Relaxed structures from a DFT study of Pd on Ge's site in GeO2 (P3121)

They can include metastable forms and reference structures, such as a clean host or a free molecule. Learned potentials proposed many of the starting structures, and made any amorphous part.

A periodic cell (Ge53O108Pd, charge -1, atomic moments summing to 0.9 μB), relaxed in r2SCAN:
162
Lattice="7.4813 -4.3193 -11.3487 0 8.6387 -11.3487 7.4813 4.3193 11.3487" pbc="T T T"
O 8.02 5.963 -18.367
O 8.027 2.405 -17.222
Ge 6.307 2.335 -16.905
O 5.702 3.935 -16.504
O 3.712 5.684 -15.568
O 8.725 5.65 -15.564
Ge 7.182 -0.013 -15.075
Ge 9.767 4.318 -15.066
Ge 4.748 4.351 -15.079
O 6.301 7.27 -14.682
O 11.215 7.287 -14.585
O 8.696 3.044 -14.505
O 8.231 0.372 -13.711
O 5.85 4.668 -13.735
O 10.884 4.653 -13.732
Ge 6.561 6.215 -13.293
Ge 8.876 1.913 -13.167
Ge 11.506 6.216 -13.21
O 8.235 5.989 -12.791
O 3.197 6.09 -12.76
O 5.565 1.689 -12.687
O 5.797 6.898 -11.861
O 8.055 2.588 -11.752
O 10.687 6.849 -11.773
Ge 4.091 6.896 -11.436
Ge 6.374 2.377 -11.272
Ge 8.993 6.657 -11.336
O 3.604 8.524 -11.015
O 8.25 -0.453 -10.825
O 10.775 3.86 -10.802
O 5.719 3.95 -10.828
O 8.383 8.234 -10.844
O 13.297 8.226 -10.789
O 8.608 -3.146 -9.957
O 8.725 5.59 -9.955
O 3.757 5.836 -10.013
O 11.174 1.216 -9.892
O 6.192 1.288 -9.899
O 13.632 5.541 -9.928
Pd 2.203 8.111 -9.673
Ge 4.681 4.423 -9.473
Ge 7.323 8.595 -9.475
Ge 7.231 -0.069 -9.448
Ge 9.748 4.258 -9.428
Ge 12.242 8.591 -9.421
O 3.624 3.101 -8.966
O 6.274 7.265 -9.01
O 6.162 -1.371 -8.933
O 8.683 2.948 -8.939
O 11.196 7.253 -8.95
O 0.737 7.364 -8.619
O 5.688 4.72 -8.051
O 3.346 8.649 -8.063
O 8.208 0.32 -8.022
O 10.725 4.648 -8.009
O 8.286 8.96 -8.039
O 13.131 8.994 -7.957
Ge 3.839 2.016 -7.58
Ge 6.356 6.271 -7.557
Ge 6.366 -2.419 -7.525
Ge 8.853 1.881 -7.542
Ge 11.359 6.219 -7.529
Ge 1.236 6.201 -7.421
O 5.508 1.763 -7.085
O 5.533 10.219 -7.101
O 10.521 1.649 -7.034
O 2.951 5.931 -7.044
O 8.012 6.011 -7.019
O 13.02 5.977 -7
O 10.575 -1.88 -6.233
O 8.034 2.611 -6.158
O 3 2.653 -6.162
O 5.493 6.962 -6.187
O 5.545 -1.676 -6.139
O 13.019 2.561 -6.147
O 10.525 6.933 -6.145
Ge 8.922 -1.992 -5.669
Ge 1.331 2.383 -5.665
Ge 6.356 2.394 -5.675
Ge 3.816 6.696 -5.712
Ge 3.878 -1.92 -5.645
Ge 11.347 2.351 -5.642
Ge 8.853 6.72 -5.641
O 3.173 -0.376 -5.189
O 8.367 -0.384 -5.184
O 0.674 3.93 -5.152
O 10.742 3.935 -5.165
O 5.744 3.958 -5.164
O 3.198 8.251 -5.177
O 8.254 8.295 -5.134
O 1.168 1.336 -4.25
O 6.215 1.279 -4.312
O 3.704 5.676 -4.263
O 11.175 1.307 -4.229
O 13.542 5.6 -4.157
O 8.698 5.659 -4.238
O 6.184 9.977 -4.242
Ge 2.223 0.023 -3.754
Ge 7.309 -0.008 -3.822
Ge 12.239 -0.018 -3.76
Ge 4.726 4.335 -3.768
Ge 9.744 4.329 -3.763
Ge 7.269 8.695 -3.717
O 3.712 2.99 -3.274
O 8.705 2.994 -3.28
O 13.647 2.961 -3.234
O 6.239 7.355 -3.23
O 11.178 7.358 -3.217
O 8.664 11.685 -3.166
O 13.264 0.334 -2.367
O 3.315 0.375 -2.42
O 8.268 0.371 -2.386
O 5.766 4.697 -2.385
O 10.754 4.699 -2.364
O 8.311 9.055 -2.331
Ge 3.892 1.938 -1.855
Ge 8.905 1.932 -1.883
Ge 13.913 1.89 -1.854
Ge 6.4 6.251 -1.865
Ge 11.384 6.26 -1.85
Ge 8.976 10.603 -1.806
O 0.633 1.688 -1.42
O 5.589 1.718 -1.423
O 10.576 1.686 -1.394
O 8.075 6.009 -1.381
O 5.715 10.363 -1.378
O 3.068 5.957 -1.348
O 8.081 2.626 -0.486
O 3.059 2.671 -0.492
O 13.079 2.562 -0.444
O 5.572 6.88 -0.439
O 10.553 6.933 -0.443
O 8.199 11.199 -0.305
Ge 11.401 2.341 0.025
Ge 6.408 2.36 0
Ge 8.879 6.685 0.039
Ge 1.429 2.268 0.079
Ge 3.91 6.601 0.066
Ge 6.477 10.984 0.1
O 5.755 3.898 0.541
O 10.769 3.907 0.523
O 8.239 8.236 0.563
O 6.289 1.285 1.389
O 11.183 1.254 1.396
O 8.685 5.599 1.414
Ge 4.703 4.168 1.94
Ge 9.745 4.288 1.912
Ge 7.207 8.559 1.968
O 3.679 2.812 2.364
O 8.711 2.959 2.412
O 6.159 7.206 2.396
O 5.711 4.575 3.339
O 10.749 4.74 3.288
O 8.179 8.903 3.396
Ge 3.831 1.632 3.694
Ge 8.857 1.906 3.823
Ge 6.336 6.151 3.803
O 10.527 1.685 4.322
O 8.014 5.947 4.3
O 7.984 2.585 5.194
Ge 6.292 2.333 5.64
O 5.701 3.916 6.149

A periodic cell (Ge53O108Pd, charge +1, atomic moments summing to 0.9 μB), relaxed in r2SCAN:
162
Lattice="7.4813 -4.3193 -11.3487 0 8.6387 -11.3487 7.4813 4.3193 11.3487" pbc="T T T"
O 8.038 2.613 -17.437
Ge 6.341 2.388 -16.997
O 5.726 3.966 -16.53
O 6.158 1.338 -15.595
O 8.659 5.65 -15.626
O 3.69 5.666 -15.615
Ge 7.208 0.006 -15.129
Ge 4.72 4.328 -15.124
Ge 9.712 4.332 -15.113
O 6.198 7.316 -14.659
O 8.669 3.001 -14.629
O 11.171 7.293 -14.64
O 8.214 0.367 -13.72
O 5.753 4.688 -13.732
O 10.732 4.685 -13.718
Ge 6.43 6.244 -13.28
Ge 8.848 1.937 -13.229
Ge 11.377 6.249 -13.23
O 3.061 5.973 -12.8
O 8.09 6.01 -12.761
O 5.541 1.708 -12.744
O 5.597 6.935 -11.867
O 8.03 2.63 -11.825
O 10.566 6.944 -11.824
Ge 3.929 6.648 -11.44
Ge 6.352 2.41 -11.345
Ge 11.344 2.365 -11.336
Ge 8.891 6.706 -11.345
O 3.267 8.315 -11.095
O 5.705 3.98 -10.86
O 8.244 8.271 -10.864
O 13.238 8.282 -10.862
O 8.258 -0.396 -10.824
O 10.728 3.937 -10.848
O 8.567 -3.208 -10.188
O 6.178 1.34 -9.947
O 11.141 1.287 -9.942
O 3.697 5.738 -9.948
O 8.68 5.652 -9.946
O 13.686 5.676 -9.924
Ge 9.718 4.319 -9.451
Ge 7.247 8.637 -9.455
Ge 12.226 8.637 -9.456
Pd 2.47 8.664 -9.458
Ge 7.214 0.011 -9.448
Ge 4.712 4.357 -9.449
O 6.199 -1.347 -8.982
O 3.662 3.036 -8.965
O 8.667 2.994 -8.965
O 6.173 7.332 -8.954
O 11.184 7.308 -8.967
O 1.116 7.508 -8.769
O 8.229 0.372 -8.053
O 10.732 4.682 -8.052
O 13.245 8.996 -8.054
O 5.721 4.712 -8.05
O 8.245 9.007 -8.048
O 3.243 8.974 -7.803
Ge 6.384 -2.392 -7.568
Ge 8.856 1.943 -7.56
Ge 3.864 1.959 -7.572
Ge 11.365 6.249 -7.566
Ge 6.381 6.267 -7.557
Ge 1.387 6.259 -7.483
O 8.081 -2.577 -7.106
O 5.54 1.722 -7.087
O 10.528 1.69 -7.073
O 3.076 6.05 -7.065
O 8.052 6.019 -7.079
O 13.04 6.014 -7.069
O 5.575 -1.698 -6.161
O 3.038 2.646 -6.17
O 8.036 2.639 -6.159
O 13.022 2.614 -6.165
O 10.549 6.944 -6.161
O 5.562 6.97 -6.156
O 10.54 -1.646 -6.1
Ge 3.896 -1.929 -5.676
Ge 8.845 -1.91 -5.659
Ge 1.367 2.391 -5.681
Ge 6.361 2.406 -5.68
Ge 11.349 2.387 -5.672
Ge 8.876 6.704 -5.673
Ge 3.901 6.721 -5.643
O 3.253 -0.364 -5.192
O 8.224 -0.338 -5.187
O 0.735 3.96 -5.186
O 5.727 3.974 -5.19
O 10.722 3.955 -5.184
O 3.254 8.286 -5.163
O 8.231 8.268 -5.184
O 1.188 1.322 -4.285
O 11.157 1.321 -4.275
O 6.166 1.353 -4.273
O 3.682 5.655 -4.258
O 8.673 5.652 -4.27
O 6.202 9.963 -4.245
Ge 2.231 -0.007 -3.798
Ge 7.218 0.033 -3.783
Ge 12.198 -0.008 -3.788
Ge 4.727 4.322 -3.778
Ge 9.714 4.321 -3.78
Ge 7.223 8.607 -3.776
O 3.678 2.991 -3.296
O 8.672 2.99 -3.289
O 13.623 3.002 -3.319
O 6.168 7.289 -3.285
O 11.158 7.32 -3.287
O 8.663 11.63 -3.286
O 3.25 0.359 -2.397
O 8.23 0.372 -2.377
O 13.208 0.361 -2.386
O 5.731 4.668 -2.369
O 10.724 4.686 -2.378
O 8.232 8.98 -2.374
Ge 3.894 1.923 -1.912
Ge 8.873 1.937 -1.888
Ge 13.81 1.944 -1.922
Ge 6.362 6.237 -1.878
Ge 11.349 6.255 -1.889
Ge 8.851 10.553 -1.902
O 0.551 1.744 -1.496
O 5.555 1.672 -1.4
O 10.546 1.697 -1.398
O 3.037 5.997 -1.389
O 8.038 6.009 -1.397
O 5.574 10.335 -1.397
O 3.068 2.592 -0.489
O 8.049 2.62 -0.48
O 13.039 2.624 -0.49
O 5.538 6.918 -0.472
O 10.532 6.953 -0.487
O 8.081 11.226 -0.461
Ge 1.373 2.397 -0.089
Ge 6.378 2.372 0
Ge 11.363 2.39 0.007
Ge 8.86 6.704 0.002
Ge 6.388 11.033 0.006
O 5.715 3.925 0.491
O 10.73 3.957 0.492
O 8.238 8.276 0.5
O 6.173 1.305 1.396
O 11.183 1.33 1.408
O 8.669 5.651 1.406
Ge 4.708 4.283 1.89
Ge 9.718 4.325 1.892
Ge 7.218 8.638 1.892
O 3.697 2.899 2.396
O 8.681 2.99 2.387
O 6.18 7.307 2.387
O 5.705 4.664 3.297
O 10.731 4.705 3.288
O 8.251 9.048 3.276
Ge 8.893 1.932 3.784
Ge 6.352 6.235 3.783
Ge 3.928 1.993 3.893
O 5.596 1.7 4.314
O 10.567 1.695 4.266
O 8.03 6.016 4.264
O 8.091 2.628 5.201
Ge 6.433 2.394 5.723
O 5.75 3.949 6.17

A periodic cell (Ge53O108Pd, charge +3, atomic moments summing to 2.6 μB), relaxed in r2SCAN:
162
Lattice="7.4813 -4.3193 -11.3487 0 8.6387 -11.3487 7.4813 4.3193 11.3487" pbc="T T T"
O 7.956 2.456 -17.482
Ge 6.252 2.381 -17.001
O 5.678 3.967 -16.594
O 3.714 5.718 -15.665
O 8.616 5.637 -15.602
O 6.25 1.361 -15.525
Ge 4.704 4.36 -15.159
Ge 7.233 -0.005 -15.129
Ge 9.697 4.36 -15.063
O 6.206 7.315 -14.686
O 8.7 2.941 -14.627
O 11.186 7.248 -14.59
O 5.854 4.636 -13.849
O 10.721 4.658 -13.662
O 8.337 0.288 -13.649
Ge 6.545 6.183 -13.377
Ge 11.397 6.218 -13.167
Ge 8.887 2.039 -13.148
O 3.085 5.929 -12.924
O 5.525 1.681 -12.771
O 8.212 6.003 -12.848
Ge 8.814 -1.044 -12.257
O 5.736 6.703 -11.898
O 7.959 2.659 -11.815
O 10.592 6.931 -11.766
Ge 4.013 6.603 -11.608
Ge 8.897 6.688 -11.363
Ge 6.274 2.388 -11.341
O 3.697 8.331 -11.265
O 8.357 -0.15 -10.859
O 5.665 3.969 -10.896
O 8.215 8.239 -10.867
O 10.709 3.891 -10.832
O 13.301 8.275 -10.838
O 6.112 1.295 -9.963
O 8.625 5.618 -9.987
O 3.701 5.8 -10.045
O 11.115 1.241 -9.874
O 13.817 5.733 -9.817
Ge 7.237 0.028 -9.486
Ge 9.663 4.296 -9.462
Ge 4.661 4.403 -9.512
Ge 12.255 8.639 -9.455
Ge 7.256 8.665 -9.462
O 1.686 8.946 -9.539
Pd 3.887 8.598 -9.426
O 6.353 -1.437 -9.096
O 1.03 8.022 -9.064
O 8.635 2.958 -8.972
O 3.642 3.059 -9.025
O 11.217 7.303 -8.971
O 6.021 7.483 -8.916
O 8.219 0.358 -8.065
O 10.658 4.678 -8.058
O 5.655 4.776 -8.106
O 8.233 9.032 -8.051
O 13.275 9.004 -8.053
Ge 6.432 -2.378 -7.592
Ge 8.865 1.92 -7.561
Ge 3.896 1.983 -7.65
Ge 11.311 6.233 -7.574
Ge 6.293 6.313 -7.566
O 3.644 8.905 -7.601
O 7.983 6.109 -7.157
O 8.105 -2.597 -7.07
O 10.535 1.672 -7.061
O 5.55 1.768 -7.115
O 12.948 5.891 -6.99
O 2.996 5.799 -6.798
Ge 1.323 5.345 -6.653
O 3.003 2.711 -6.284
O 5.581 -1.619 -6.242
O 8.058 2.623 -6.158
O 10.49 6.954 -6.189
O 13.014 2.62 -6.145
O 5.502 6.986 -6.144
O 10.561 -1.62 -5.994
Ge 1.404 2.264 -5.756
Ge 3.914 -1.889 -5.739
Ge 6.376 2.426 -5.695
Ge 8.816 6.717 -5.71
Ge 8.852 -1.903 -5.628
Ge 11.334 2.373 -5.65
Ge 3.883 6.72 -5.543
O 0.852 4.019 -5.265
O 3.234 -0.333 -5.237
O 8.233 -0.325 -5.185
O 10.72 3.946 -5.171
O 5.769 4.017 -5.229
O 8.178 8.27 -5.189
O 3.197 8.272 -5.115
O 1.226 1.381 -4.264
O 6.151 1.366 -4.296
O 8.612 5.63 -4.335
O 11.171 1.311 -4.244
O 6.203 9.975 -4.208
O 3.734 5.683 -4.121
Ge 2.224 -0.037 -3.823
Ge 12.183 -0.04 -3.756
Ge 7.211 0.052 -3.796
Ge 4.802 4.32 -3.785
Ge 9.669 4.327 -3.802
Ge 7.199 8.592 -3.758
O 3.751 2.945 -3.445
O 13.738 2.944 -3.388
O 8.633 3.004 -3.281
O 6.142 7.275 -3.26
O 11.169 7.332 -3.322
O 8.622 11.643 -3.294
O 3.211 0.367 -2.424
O 8.2 0.385 -2.374
O 10.694 4.705 -2.412
O 8.232 8.959 -2.374
O 13.164 0.344 -2.322
O 5.768 4.625 -2.343
Ge 3.908 1.921 -2.015
Ge 8.843 1.947 -1.884
Ge 13.745 1.926 -1.911
Ge 6.367 6.214 -1.861
Ge 11.328 6.265 -1.919
Ge 8.854 10.535 -1.926
O 5.527 1.662 -1.414
O 10.511 1.697 -1.389
O 0.486 1.843 -1.427
O 8.051 6.014 -1.406
O 3.005 5.916 -1.273
O 5.585 10.273 -1.318
O 3.01 2.841 -0.767
O 12.966 2.745 -0.574
O 8.017 2.605 -0.457
O 10.533 6.965 -0.505
O 8.117 11.218 -0.473
O 5.541 6.869 -0.441
Ge 6.336 2.382 -0.02
Ge 11.325 2.41 0.005
Ge 8.864 6.71 -0.003
Ge 6.438 11.012 0.041
Ge 3.89 6.638 0.1
O 5.649 3.902 0.515
O 10.682 3.967 0.494
O 8.212 8.268 0.502
O 6.105 1.267 1.358
O 11.222 1.337 1.399
O 8.65 5.674 1.412
Ge 4.663 4.213 1.945
Ge 9.681 4.336 1.898
Ge 7.228 8.592 1.922
O 8.64 3.013 2.415
O 6.114 7.316 2.398
O 3.711 2.806 2.475
O 5.671 4.641 3.329
O 10.722 4.73 3.276
O 8.349 8.776 3.293
Ge 8.896 1.952 3.802
Ge 6.279 6.222 3.777
Ge 3.999 2 4.041
O 10.589 1.714 4.214
O 5.72 1.889 4.345
O 7.964 5.954 4.261
O 8.195 2.638 5.279
Ge 6.53 2.445 5.81
O 5.841 3.996 6.275

A periodic cell (Ge23O48Pd, charge -2), relaxed in r2SCAN with forces of up to 0.20 eV/Å left:
72
Lattice="-4.9875 -8.6387 0 -9.9751 0 0 0 0 -11.3487" pbc="T T T"
Ge -11.123 -2.021 -11.305
Ge -6.048 -1.596 -11.315
O -11.279 -8.523 -11.033
O -1.779 -0.434 -10.89
O -4.282 -4.772 -10.836
O -9.278 -4.733 -10.84
O -14.146 -7.816 -10.566
O -6.247 -2.788 -9.98
O -8.689 -7.28 -9.918
O -11.35 -3.093 -9.918
Pd -12.651 -8.615 -9.487
Ge -5.295 -4.197 -9.52
Ge -7.672 -8.629 -9.448
Ge -10.261 -4.391 -9.398
O -6.373 -5.507 -8.994
O -3.667 -1.358 -8.966
O -11.234 -5.766 -8.899
O -9.082 -0.764 -8.315
O -4.294 -3.901 -8.081
O -9.209 -3.822 -8.114
O -6.727 -8.183 -8.035
O -6.233 -0.048 -8.018
Ge -10.99 -7.006 -7.621
Ge -6.104 -6.591 -7.624
Ge -3.584 -2.387 -7.547
Ge -8.663 -2.23 -7.513
O -4.403 -6.754 -7.226
O -9.286 -6.875 -7.126
O -6.988 -2.684 -7.084
O -1.942 -2.711 -6.993
O -11.833 -6.261 -6.208
O -4.421 -1.687 -6.156
O -6.868 -5.98 -6.145
O -9.383 -1.994 -5.888
Ge -13.525 -6.292 -5.759
Ge -6.129 -1.909 -5.768
Ge -8.552 -6.237 -5.675
Ge -11.086 -2.09 -5.556
O -4.11 -4.711 -5.188
O -1.728 -0.487 -5.152
O -6.795 -0.393 -5.177
O -9.245 -4.734 -5.103
O -13.869 -7.388 -4.407
O -8.759 -7.355 -4.319
O -6.24 -2.972 -4.349
O -11.345 -3.14 -4.158
Ge -5.223 -4.316 -3.868
Ge -7.826 -0.022 -3.795
Ge -2.751 -0.039 -3.792
Ge -10.217 -4.414 -3.663
O -6.375 -5.577 -3.409
O -3.795 -1.347 -3.272
O -11.223 -5.757 -3.178
O -8.882 -1.301 -3.192
O -11.798 -8.314 -2.397
O -6.736 -8.234 -2.41
O -4.284 -3.951 -2.42
O -9.115 -3.97 -2.348
Ge -6.135 -6.628 -2.005
Ge -3.606 -2.428 -1.882
Ge -8.567 -2.375 -1.816
Ge -11.152 -6.819 -1.733
O -4.425 -6.675 -1.692
O -9.427 -6.98 -1.384
O -1.921 -2.671 -1.41
O -6.884 -2.423 -1.332
O -6.945 -5.988 -0.566
O -12.031 -5.949 -0.487
O -4.342 -1.738 -0.458
O -9.427 -1.854 -0.373
Ge -3.738 -6.376 -0.06
Ge -8.592 -6.267 -0.002

A periodic cell (Ge53O108Pd, charge -2), relaxed in r2SCAN with forces of up to 0.14 eV/Å left:
162
Lattice="7.4813 -4.3193 -11.3487 0 8.6387 -11.3487 7.4813 4.3193 11.3487" pbc="T T T"
O 8.338 3.551 -19.677
O 8.057 2.373 -17.218
Ge 6.337 2.363 -16.965
O 5.704 3.951 -16.533
O 8.638 5.609 -15.696
O 3.675 5.666 -15.611
Ge 7.114 0.007 -15.13
Ge 4.713 4.332 -15.122
Ge 9.675 4.303 -15.13
O 6.221 7.274 -14.682
O 11.148 7.301 -14.672
O 8.594 3.046 -14.552
O 8.127 0.395 -13.737
O 5.739 4.683 -13.732
O 10.708 4.687 -13.744
Ge 11.361 6.245 -13.268
Ge 8.8 1.926 -13.209
Ge 6.383 6.249 -13.244
O 8.075 6.01 -12.788
O 5.51 1.725 -12.722
O 3.116 6.238 -12.687
O 10.55 6.926 -11.855
O 8.004 2.604 -11.782
O 5.651 6.96 -11.828
Ge 8.872 6.705 -11.374
Ge 13.823 6.74 -11.361
Ge 6.318 2.415 -11.306
Ge 3.941 7.077 -11.318
O 3.672 8.763 -10.992
O 5.696 3.993 -10.861
O 8.295 8.291 -10.87
O 13.09 8.273 -10.916
O 8.208 -0.486 -10.828
O 10.727 3.891 -10.837
O 8.286 -3.488 -10.559
O 8.689 5.648 -9.97
O 13.587 5.683 -9.965
O 3.716 5.881 -9.986
O 11.134 1.243 -9.915
O 6.15 1.313 -9.941
Ge 7.187 -0.043 -9.479
Ge 9.718 4.318 -9.459
Ge 4.667 4.491 -9.506
Pd 2.293 8.668 -9.473
Ge 7.298 8.656 -9.454
Ge 12.173 8.653 -9.461
O 6.088 -1.313 -8.953
O 8.65 3.013 -8.962
O 3.637 3.136 -8.999
O 6.289 7.299 -8.995
O 11.132 7.323 -8.956
O 8.18 0.377 -8.07
O 5.698 4.742 -8.084
O 10.721 4.698 -8.053
O 0.765 4.863 -8.11
O 8.314 9.019 -8.053
O 3.713 8.567 -8.006
O 13.118 9.031 -8.023
Ge 6.36 -2.388 -7.578
Ge 8.832 1.928 -7.582
Ge 3.853 2.066 -7.61
Ge 6.36 6.283 -7.56
Ge 11.353 6.267 -7.56
Ge 1.327 6.447 -7.484
O 8.058 -2.51 -7.174
O 10.506 1.693 -7.089
O 5.514 1.774 -7.108
O 8.032 6.017 -7.058
O 13.024 6.035 -7.062
O 2.982 5.95 -7.037
O 10.624 -1.924 -6.228
O 8.028 2.633 -6.176
O 13.002 2.625 -6.195
O 3.017 2.679 -6.175
O 5.584 -1.702 -6.136
O 5.554 6.916 -6.127
O 10.529 6.941 -6.149
Ge 8.942 -1.98 -5.745
Ge 3.905 -1.911 -5.658
Ge 1.34 2.413 -5.708
Ge 6.355 2.386 -5.684
Ge 11.338 2.381 -5.692
Ge 3.853 6.694 -5.708
Ge 8.852 6.718 -5.663
O 3.249 -0.353 -5.183
O 8.37 -0.398 -5.187
O 0.661 3.934 -5.157
O 5.727 3.937 -5.155
O 10.708 3.949 -5.191
O 3.221 8.239 -5.156
O 8.239 8.289 -5.167
O 6.216 1.258 -4.338
O 11.14 1.312 -4.3
O 3.694 5.657 -4.271
O 8.668 5.658 -4.262
O 6.218 10.005 -4.254
O 13.501 5.629 -4.228
Ge 7.281 -0.052 -3.84
Ge 2.201 0.016 -3.806
Ge 12.195 -0.007 -3.802
Ge 4.691 4.3 -3.766
Ge 9.709 4.323 -3.785
Ge 7.271 8.693 -3.74
O 3.696 2.946 -3.267
O 8.663 2.992 -3.308
O 13.484 3.029 -3.349
O 11.134 7.338 -3.276
O 8.64 11.663 -3.258
O 6.203 7.381 -3.246
O 3.207 0.378 -2.409
O 8.233 0.356 -2.403
O 13.178 0.373 -2.387
O 5.731 4.699 -2.392
O 10.705 4.704 -2.377
O 8.345 9.046 -2.381
Ge 13.792 1.973 -1.962
Ge 8.838 1.93 -1.905
Ge 6.344 6.266 -1.889
Ge 11.327 6.275 -1.88
Ge 3.825 1.913 -1.814
Ge 8.922 10.632 -1.842
O 0.552 1.971 -1.706
O 5.535 1.723 -1.42
O 10.513 1.712 -1.415
O 2.998 5.989 -1.387
O 8.018 6.033 -1.397
O 5.557 10.346 -1.434
O 8.017 2.637 -0.514
O 13.01 2.614 -0.506
O 2.943 2.708 -0.522
O 5.504 6.899 -0.473
O 10.497 6.964 -0.483
O 8.034 11.204 -0.432
Ge 1.278 2.236 -0.084
Ge 6.348 2.377 -0.001
Ge 11.339 2.392 -0.008
Ge 3.84 6.621 0.031
Ge 8.821 6.745 0.006
O 5.688 3.925 0.506
O 10.713 3.966 0.478
O 8.18 8.303 0.489
O 11.122 1.342 1.395
O 6.281 1.37 1.441
O 8.643 5.662 1.388
Ge 4.677 4.204 1.935
Ge 9.717 4.36 1.884
Ge 7.207 8.733 1.908
O 3.713 2.832 2.428
O 8.693 3.031 2.407
O 6.167 7.383 2.38
O 5.729 4.692 3.276
O 10.733 4.8 3.253
Ge 3.968 1.603 3.723
Ge 6.339 6.273 3.735
Ge 8.889 1.966 3.802
O 5.676 1.715 4.239
O 8.025 6.083 4.206
O 10.571 1.746 4.271
O 8.092 2.647 5.223
Ge 6.397 2.406 5.671
O 5.747 3.968 6.16
O 8.609 5.6 6.971

A periodic cell (Ge53O108Pd, charge -2), relaxed in r2SCAN with forces of up to 0.14 eV/Å left:
162
Lattice="7.4813 -4.3193 -11.3487 0 8.6387 -11.3487 7.4813 4.3193 11.3487" pbc="T T T"
O 8.008 2.372 -17.234
Ge 6.29 2.355 -16.958
O 5.681 3.949 -16.51
O 8.674 5.634 -15.586
O 3.668 5.67 -15.572
Ge 7.081 -0.018 -15.145
Ge 4.712 4.337 -15.088
Ge 9.704 4.293 -15.081
O 6.23 7.265 -14.661
O 11.175 7.262 -14.642
O 8.622 3.027 -14.534
O 8.129 0.366 -13.776
O 10.773 4.638 -13.713
O 5.759 4.676 -13.711
Ge 8.823 1.873 -13.22
Ge 6.428 6.236 -13.234
Ge 11.421 6.202 -13.246
O 8.12 5.981 -12.786
O 5.52 1.677 -12.714
O 3.176 6.295 -12.68
O 8.037 2.506 -11.768
O 5.719 6.94 -11.803
O 10.607 6.856 -11.821
Ge 8.922 6.644 -11.358
Ge 6.353 2.316 -11.29
Ge 4.016 7.05 -11.271
O 13.141 8.232 -10.857
O 8.276 -0.586 -10.793
O 10.728 3.78 -10.805
O 5.756 3.897 -10.825
O 8.37 8.235 -10.849
O 3.783 8.716 -10.841
O 6.167 1.183 -9.953
O 8.698 5.567 -9.977
O 13.563 5.605 -9.952
O 3.755 5.795 -10.008
O 11.088 1.113 -9.922
Ge 7.22 -0.152 -9.472
Ge 4.697 4.415 -9.505
Ge 7.33 8.605 -9.468
Ge 9.71 4.232 -9.443
Pd 2.31 8.568 -9.436
Ge 12.168 8.596 -9.435
O 3.645 3.079 -9.005
O 6.304 7.258 -9.019
O 11.105 7.268 -8.964
O 6.152 -1.449 -8.943
O 8.624 2.942 -8.941
O 0.756 7.717 -8.464
O 5.704 4.702 -8.074
O 8.173 0.293 -8.043
O 10.703 4.641 -8.039
O 8.308 8.974 -8.039
O 13.06 8.965 -7.961
O 3.634 8.472 -7.847
Ge 8.809 1.854 -7.562
Ge 3.824 2.021 -7.604
Ge 11.32 6.221 -7.559
Ge 6.358 6.255 -7.574
Ge 6.348 -2.476 -7.518
Ge 1.232 6.369 -7.505
O 8.025 -2.675 -7.06
O 10.487 1.647 -7.076
O 5.485 1.744 -7.092
O 2.905 5.926 -7.064
O 12.992 6.015 -7.058
O 8.021 5.992 -7.043
O 5.641 10.27 -7.049
O 10.579 -1.899 -6.239
O 8.011 2.566 -6.158
O 12.974 2.566 -6.189
O 2.966 2.668 -6.202
O 5.527 6.933 -6.18
O 5.561 -1.711 -6.123
O 10.513 6.908 -6.143
Ge 3.801 6.785 -5.825
Ge 8.922 -2.02 -5.689
Ge 11.309 2.34 -5.676
Ge 1.293 2.388 -5.726
Ge 6.329 2.372 -5.678
Ge 8.834 6.706 -5.652
Ge 3.885 -1.92 -5.632
O 3.226 -0.361 -5.172
O 8.333 -0.421 -5.193
O 0.59 3.905 -5.201
O 10.696 3.917 -5.186
O 5.737 3.953 -5.201
O 3.196 8.304 -5.165
O 8.222 8.276 -5.156
O 3.7 5.747 -4.357
O 6.185 1.248 -4.326
O 11.124 1.274 -4.281
O 8.663 5.648 -4.247
O 13.468 5.616 -4.224
O 6.262 10.032 -4.199
Ge 7.268 -0.051 -3.832
Ge 2.206 0.041 -3.779
Ge 12.2 -0.033 -3.789
Ge 9.707 4.313 -3.779
Ge 4.684 4.395 -3.848
Ge 7.312 8.713 -3.699
O 3.688 3.04 -3.332
O 8.67 2.977 -3.299
O 13.477 3.006 -3.31
O 11.136 7.34 -3.242
O 6.218 7.437 -3.18
O 8.653 11.703 -3.188
O 5.725 4.732 -2.457
O 3.254 0.448 -2.428
O 8.235 0.352 -2.403
O 13.191 0.352 -2.383
O 10.713 4.686 -2.38
O 8.438 9.052 -2.381
Ge 8.866 1.914 -1.902
Ge 13.82 1.939 -1.94
Ge 3.883 2.003 -1.9
Ge 6.352 6.262 -1.877
Ge 11.338 6.251 -1.867
Ge 8.973 10.642 -1.802
O 0.581 1.935 -1.706
O 5.578 1.753 -1.468
O 10.545 1.688 -1.419
O 3.02 5.921 -1.405
O 8.025 5.996 -1.392
O 5.621 10.341 -1.419
O 3.005 2.707 -0.555
O 8.055 2.611 -0.499
O 13.042 2.557 -0.471
O 10.504 6.928 -0.466
O 5.505 6.812 -0.432
O 8.081 11.117 -0.362
Ge 1.365 2.165 -0.107
Ge 6.378 2.342 -0.012
Ge 11.363 2.344 0.007
Ge 3.838 6.515 0.048
Ge 8.827 6.693 0.018
Ge 6.383 11.014 0.039
O 5.698 3.871 0.523
O 10.741 3.921 0.492
O 8.151 8.232 0.51
O 0.94 0.705 0.696
O 6.322 1.316 1.413
O 11.127 1.289 1.402
O 8.652 5.6 1.391
Ge 4.654 4.094 1.94
Ge 9.727 4.302 1.89
Ge 7.162 8.637 1.926
O 3.735 2.682 2.413
O 8.704 2.971 2.407
O 6.115 7.286 2.377
O 5.676 4.606 3.296
O 10.728 4.745 3.268
O 8.175 9.068 3.284
Ge 6.293 6.187 3.743
Ge 3.934 1.527 3.784
Ge 8.885 1.92 3.814
O 7.98 5.999 4.21
O 10.559 1.704 4.306
O 8.075 2.627 5.216
Ge 6.39 2.381 5.686
O 5.732 3.947 6.158
O 8.597 5.603 6.981
